First-principles data

Mg2TiGeO6 (#146); WC; calculated bandgap energy: 3.27 eV
palladium cobalt silicide Pd3Co5Si8 (#8); MACE-MPA-0 (machine-learned potential) (remark: without LO-TO splitting); ω_max(Γ): 389 cm-1
cobalt nickel germanide CoNiGe2 (#26), sheared by +1.12% between the [100] and [010] axes; MACE-MPA-0 (machine-learned potential); strain energy: 0.475 meV per atom; shearing stress (τ): 1.007 GPa
PbSi5C3Ge3 (#6); WC; density of electronic states g(E) within roughly 0.4 eV on either side of the Fermi level: 0.300 states/eV per atom
SiWO5 (#107), pressure: 5 GPa; PET-OMat-S (machine-learned potential); V/N: 14.8 Å^3/atom
Gd2Ag5Al5 intermetallic (#47); PBE+U; maximum local spin moment: 6.930 μB
gallium aluminum phosphide Ga2AlP3 (#156), (0001) plane strained biaxially by +2%, remaining dimensions unchanged; GW (G0W0@LDA); calculated minimum vertical band gap: 2.224 eV
cubic perovskite cesium lead bromide; GW (G0W0@PBE); calculated bandgap energy: 2.73 eV
CaAu5 intermetallic (#216), (111) biaxial strain, ε = -1%; vdW-DF; density of electronic states g(E) within roughly 0.2 eV on either side of the Fermi level: 0.311 states/eV per atom
R8 germanium, pressure: 2.5 GPa; GGA-PBE; V/N: 20.8 Å^3/atom; vs experiment: Ge (Fd-3m) at ambient pressure: volume 22.64 Å³/atom (298 K, diffraction)
Re6IrPd (P-6m2); SevenNet-l3i5 (machine-learned potential); bulk modulus: 348 GPa
BaPbSn2O6 (P4/mmm), -0.5% uniaxial strain along [001]; r²SCAN; V/N: 13.8 Å^3/atom